B$_2$Fe (Pnma, #62) (biaxial ε$_∥$ = +1%, (010) plane) was studied in r2SCAN (remark: without LO-TO splitting), where its highest zone-center phonon frequency equals 950 cm⁻¹.

Within PET-OMat-S (machine-learned potential), In4Sb3P (P-43m) is found to have a bulk modulus of 42 GPa.

Within LAK, Pb$_6$SeTe$_5$ (P-3m1, #164) (under uniaxial strain of +1% in the [11-20] direction) (remark: doubtful) is found to have a hole mass (harmonic mean over directions) of 0.135 m_e.

Mg2AsCl (R3m) was studied in vdW-DF, where its bulk modulus equals 30 GPa.

Within PBE, B2 AuMg (Pm-3m, #221) is found to have a density of states within about 0.2 eV of the Fermi level of 0.289 states/eV per atom.

As$_3$LaO$_8$ (Cm, #8) was studied in LDA, where its computed smallest direct gap equals 2.316 eV.

Within PBEsol, HfSSe (Pm, #6) is found to have a computed smallest direct gap of 0.337 eV.

B1 FNa (+3% [001]/[110] shear strain) was studied in GW (G0W0 from PBE), where its computed band gap equals 10.2 eV. In the lab, unstrained FNa (Fm-3m) shows a band gap of 11.5 eV.

Fe6PtCo (P4/mmm) was studied in PET-OMat-S (machine-learned potential), where its elastic constant C44 equals 108.7 GPa, its Poisson's ratio (Hill average) equals 0.310, its longitudinal speed of sound in a polycrystal equals 5.133 km/s, its transverse speed of sound in a polycrystal equals 2.692 km/s and its elastic Debye temperature equals 388.0 K.

Within rigid-ion Morse (force field), Ba$_2$O$_6$TiZr (P4/mmm, #123) (biaxial ε$_∥$ = +2%, (100) plane) is found to have an energy relative to the unstrained cell of 11.31 meV/atom and a mean in-plane stress, positive in tension of 6.372 GPa.

GeO$_8$Si$_2$Ti (P-1, #2) was studied in r2SCAN (remark: doubtful), where its mean electron effective mass equals 2.27 electron masses.

Ba$_3$HfO$_9$Ti$_2$ (P4mm, #99) was studied in PBE, where its mean electron effective mass equals 0.69 electron masses.

Within LDA, Ag$_6$BiSb (P-6m2, #187) (remark: doubtful: it includes the strain energy of another functional's geometry) is found to have a formation energy of 0.3 eV per atom.

Within r2SCAN+rVV10, Al3AsSb2 (P3m1) (+4.5% shear strain between [0001] and [1-100]) is found to have a computed smallest direct gap of 0.741 eV.

Within PBEsol, Al$_2$As$_3$Ga$_4$P$_3$ (P3m1, #156) (under uniaxial strain of -0.5% in the [11-20] direction) is found to have a hole mass (harmonic mean over directions) of 0.228 m_e, an energy relative to the unstrained cell of 0.234 meV/atom and a uniaxial stress, positive in tension of -0.616 GPa.

Al$_3$Ga$_5$S$_2$Se$_6$ (P3m1, #156) (biaxial ε$_∥$ = +2%, (0001) plane) was studied in SevenNet-0+D3(BJ) (machine-learned potential), where its volume equals 25 Å³ per atom.

BiNbO$_6$Pb$_2$ (Amm2, #38) was studied in PBEsol, where its hole mass (harmonic mean over directions) equals 0.622 m_e.

Within optB88-vdW, a sheet of SeSnTe is found to have a density of states within about 0.2 eV of the Fermi level of 0.740 states/eV per atom.

CO$_8$Si$_3$ (C2/m, #12) was studied in MACE-MPA-0 (machine-learned potential), where its formation energy equals -1.9 eV per atom.

Within PBEsol, I$_3$P$_3$Sb$_4$ (Pm, #6) (under 4 GPa) is found to have a computed band gap of 0.0 eV.

CoP$_6$Te$_2$ (P-62m, #189) was studied in LDA (remark: without LO-TO splitting), where its highest zone-center phonon frequency equals 331 cm⁻¹.

NbHf3O8 (C222) (+2.4% uniaxial strain along [100]) was studied in PBEsol, where its density of states within about 0.4 eV of the Fermi level equals 0.326 states/eV per atom, its energy relative to the unstrained cell equals 2.513 meV/atom and its uniaxial stress, positive in tension equals 2.701 GPa.

AgLiSe (P4/nmm, #129) (biaxial ε$_∥$ = -1%, (001) plane) was studied in PBE, where its computed smallest direct gap equals 0.746 eV.

Within SevenNet-l3i5 (machine-learned potential), Al$_6$N$_8$SnZn (Pm, #6) is found to have a formation energy of -1.1 eV per atom.

wurtzite AlAs (under uniaxial strain of -2.4% in the [11-20] direction) was studied in GW (G0W0 from PBE), where its computed band gap equals 2.1 eV. As measured, unstrained AlAs (F-43m) has a band gap of 2.16 eV.

Within rev-vdW-DF2, MoSeTe (P3m1, #156) (ordered P3m1 structure with 14% unlike-atom pairs) is found to have a volume of 23 Å³ per atom.

CIn$_2$Te (R3m, #160) was studied in MACE-MPA-0 (machine-learned potential), where its lowest optical phonon at the zone centre (negative if imaginary) equals 47.01 cm⁻¹.

Within PBE, C$_2$Fe$_4$SiV (I4/mcm, #140) is found to have a largest spin moment on one atom of 0.760 μB.

AgCl$_6$Cs$_2$Gd (Fm-3m, #225) was studied in PBEsol, where its largest spin moment on one atom equals 6.761 μB.

Within RPBE, Fe3Co2Cu7 (P-4m2) is found to have a density of states within about 0.4 eV of the Fermi level of 0.880 states/eV per atom, a spin polarisation near the Fermi level of -63.54 % and a largest spin moment on one atom of 2.668 μB.

Within PBE, Ti2WMoS8 (P3m1) (+3.6% shear strain between [1-100] and [11-20]) is found to have a computed band gap of 0.0 eV.

InBAsSb (Pmm2) was studied in LDA (remark: without LO-TO splitting), where its highest zone-center phonon frequency equals 650 cm⁻¹.